DFT results

According to DFT (LDA), the (001) surface of alpha-PbO2-type SnO2 (space group Pbcn) (7.9 Å film) has a computed band gap of 0.55 eV. Measurements on SnO2 (Pbcn) find a band gap of 3.74 eV (film, optical transmission). According to WC, the (10-10) face of stumpflite (PtSb) (14.6 Å thick film) (remark: doubtful: it includes the strain energy of another functional's geometry) has a surface energy of 0.87 J/m².